[PET-OMat-S (machine-learned potential)] fluorite-type CoSi2 (Fm-3m): volume = 13 Å³ per atom; vs experimental value: volume = 12.87 Å³/atom (diffraction)
[hybrid DFT (HSE06)] AgSr2Ba2 (P4/mmm): density of states within about 0.2 eV of the Fermi level = 0.940 states/eV per atom